## C2Cl4S2 in P21/c, at 1.5 GPa
HSE06+D3(BJ) results
lowest optical-branch frequency at the BZ center (negative for an imaginary mode): 35.18 cm^-1

## hexagonal iron monogermanide
PBEsol+DMFT results
largest long-lived d-shell local moment in the paramagnetic state: 1.208 μB
maximum instantaneous local moment of a d shell: 2.022 μB
quasiparticle mass renormalization: 2.946

## Al2 Mo3 Ta1 Ti4 in #99
HISS results
density of states N(E) averaged over approximately EF ± 0.2 eV: 0.522 states/eV per atom

## Cu1 Na1 S1 in #216
PBEsol+D3(BJ) results
remark: without LO-TO splitting
highest-frequency Γ mode without LO–TO splitting: 328 cm^-1

## Hf1 Mo4 Sc1 in #216
r²SCAN results
lowest optical-branch frequency at the BZ center (negative for an imaginary mode): 138.4 cm^-1

## AgInSe2 in P3m1
PET-OMat-S (machine-learned potential) results
mean atomic volume: 29.3 Å3/atom
experiment: AgInSe2 (I-42d): volume = 27.00 Å³/atom (diffraction)

## AsTe in I4/mmm
GGA-PBEsol results
density of states N(E) averaged over approximately EF ± 0.2 eV: 0.360 states/eV per atom
avg. Fermi velocity vF: 12.04 10⁵ m/s

## Au1 C2 Nb4 Zn1 in #187
PET-MAD-S 1.6 (machine-learned potential) results
K0: 168 GPa

## Sr3SiO5 in P-43m
MACE-MPA-0+D3(BJ) (machine-learned potential) results
Voigt–Reuss–Hill shear modulus: 40.48 GPa
Hill Young's modulus EH: 104.4 GPa
elastic stiffness constant C11: 117.5 GPa
elastic stiffness constant C12: 65.31 GPa
elastic stiffness constant C44: 54.36 GPa
ν_VRH: 0.290

## Ca2 F8 Sn1 in #12
MS1 results
ΔEf: -3.29 eV/atom

## TeSeO6 in R-3
r²SCAN results
calculated electronic band gap: 1.57 eV

## B2 Ba2 Ca1 O6 in #166
r²SCAN results
remark: without LO-TO splitting
highest-frequency Γ mode without LO–TO splitting: 1217 cm^-1

## Cu2 Mg1 S3 Si1 Te1 in #8
r²SCAN results
mean atomic volume: 20.6 Å3/atom

## O2 Rb1 Sb1 in #15
DD-RSH-CAM results
calculated smallest valence-to-conduction band gap at the same k-point: 4.465 eV

## Ag2 Hg1 Se1 Si1 Te3 in #8
r²SCAN results
electron band mass: 0.11 m_0

## Ag1 Al1 La1 Y1 in #216
AM05 results
density of states N(E) averaged over approximately EF ± 0.2 eV: 1.085 states/eV per atom
avg. Fermi velocity vF: 1.991 10⁵ m/s

## Mo1 Nb1 W10 in #2
r²SCAN results
density of states N(E) averaged over approximately EF ± 0.4 eV: 0.410 states/eV per atom

## Ge3 Si1 V1 W1 in #38
PET-OMat-S (machine-learned potential) results
remark: without LO-TO splitting
highest-frequency Γ mode without LO–TO splitting: 298 cm^-1

## C2 Ge1 Si4 Sn5 in #8, -2% isotropic strain within the (001) plane
HSEsol results
calculated electronic band gap: 0.00 eV

## ZnZr3 in P63/mmc
GGA-PBEsol results
remark: doubtful
intrinsic resistivity at 300 K: 115.8 μΩ·cm

## Al3 N4 Sc1 in #38, external pressure of 5 GPa
ωB97X results
calculated smallest valence-to-conduction band gap at the same k-point: 9.464 eV

## LaSeO3F in P-1
r²SCAN results
electron band mass: 2.65 m_0

## Ba4 Br1 Sb1 Se2 in #139
HISS results
mean atomic volume: 39.0 Å3/atom

## Hf3 Ir1 Ru2 in #123
HISS+SOC results
density of states N(E) averaged over approximately EF ± 0.2 eV: 0.256 states/eV per atom